DFT results

Task: estimate the optB88-vdW result for RuSbS [P21/c].
Answer: calculated E_g (direct) 0.973 eV

Q: What does PBEsol give for Na2NbPO6 [R32]?
A: The heat of formation is -2.0 eV per atom.

Task: estimate the PBE result for HfVO4 [Cmmm] (-0.8% uniaxial strain along [100]).
Answer: calculated band-gap energy 0.0 eV

Q: What does PBEsol give for Cd4SSe2Te [P3m1] (-1% biaxial strain in the (0001) plane) (remark: without LO-TO splitting)?
A: The ω_max(Γ) is 272 cm-1.

Q: What does TPSS give for Ag3In3Sn2 [Pmm2] (remark: doubtful: it includes the strain energy of another functional's geometry)?
A: The heat of formation is 0.1 eV per atom.

Q: What does PET-OMAD-S (machine-learned potential) give for BaCaSi4 [P2/m] (-1% uniaxial strain along [010])?
A: The ΔE vs. the undeformed cell is 0.505 meV atom⁻¹ and the uniaxial stress (tension positive) is -0.755 GPa.

Task: estimate the SevenNet-0 (machine-learned potential) result for ScTaO4 [Pc] (-1% biaxial strain in the (010) plane).
Answer: volume 11 Å3/atom

Task: estimate the PBE+U result for KCoZr2F11 [C2/m].
Answer: cell parameter a 9.440 Å, b 7.067 Å, lattice parameter c 7.824 Å and β (conventional cell) 114.9 degrees

Task: estimate the PBE result for KScTi2O6 [Amm2] (at 10 GPa).
Answer: harmonic mean of the directional hole effective masses 1.556 m_0

Q: What does CHGNet 0.3.0 (machine-learned potential) give for GdIn3 [Pm-3m]?
A: The incompressibility is 57 GPa.

Q: What does PBEsol give for CuAl2B6 [C2/m]?
A: The cell parameter a is 8.253 Å, the b is 3.004 Å, the lattice parameter c is 6.133 Å, the volumetric mass density is 4.011 g/cc, the avg. NN distance r_NN is 1.932 Å and the β (conventional cell) is 96.83 degrees.

Q: What does PBEsol give for HfTiO4 [R-3m]?
A: The volumetric mass density is 8.085 g/cc, the avg. NN distance r_NN is 2.091 Å, the cell parameter a is 3.503 Å, the lattice parameter c is 16.83 Å and the average Ti-site bond length (8 nearest neighbors) is 2.101 Å.
As measured, HfTiO4 (Pbcn) has a density of 7.21 g/cm³.

Q: What does PBE give for Sn2S3Se [P3m1]?
A: The harmonic mean of the directional hole effective masses is 0.722 m_0.

Task: estimate the PET-OMat-S (machine-learned potential) result for Mn2SeTe [P-6m2] (-1.6% biaxial strain in the (0001) plane).
Answer: ΔE vs. the undeformed cell 2.246 meV atom⁻¹ and average of the two in-plane principal stresses (tension taken as positive) -0.951 GPa

Q: What does r2SCAN give for Zr3O [R-3c]?
A: The electronic density of states at the Fermi level N(E_F) is 0.335 states/eV per atom.

Task: estimate the PBEsol result for CsNaF2 [R-3m] (remark: doubtful).
Answer: harmonic mean of the directional hole effective masses 2.254 m_0

Q: What does optB86b-vdW give for HgCdSTe [R3m] (remark: doubtful: it includes the strain energy of another functional's geometry)?
A: The heat of formation is -0.3 eV per atom.

Task: estimate the SevenNet-l3i5 (machine-learned potential) result for GeMoCSn [P3m1].
Answer: heat of formation 0.7 eV per atom

Task: estimate the PBEsol result for Ga3AlAs4 [P-4m2] (+1% biaxial strain in the (001) plane).
Answer: ΔE vs. the undeformed cell 1.496 meV atom⁻¹ and average of the two in-plane principal stresses (tension taken as positive) 1.079 GPa

Task: estimate the PBE result for tetragonal Tl2Ba2CuO6.
Answer: volume 17 Å3/atom
As measured, Tl2Ba2CuO6 (Cmce) has a volume of 15.87 Å³/atom (diffraction).

Task: estimate the r2SCAN+D4 result for In3NSb2 [Immm].
Answer: average DOS within approximately ±0.2 eV of the Fermi level 0.315 states/eV per atom

Task: estimate the r2SCAN result for a 2D form of CeLaTe6.
Answer: net magnetization 0.1 μB per atom

Q: What does PBEsol give for Hf2Zr2TiN5 [R-3m] (+1% biaxial strain in the (0001) plane)?
A: The average DOS within approximately ±0.2 eV of the Fermi level is 0.374 states/eV per atom, the ΔE vs. the undeformed cell is 3.272 meV atom⁻¹ and the average of the two in-plane principal stresses (tension taken as positive) is 4.665 GPa.

Task: estimate the r2SCAN+SOC result for double perovskite LiSr2ReO6 [Fm-3m] (+2% uniaxial strain along [111]).
Answer: volume 12 Å3/atom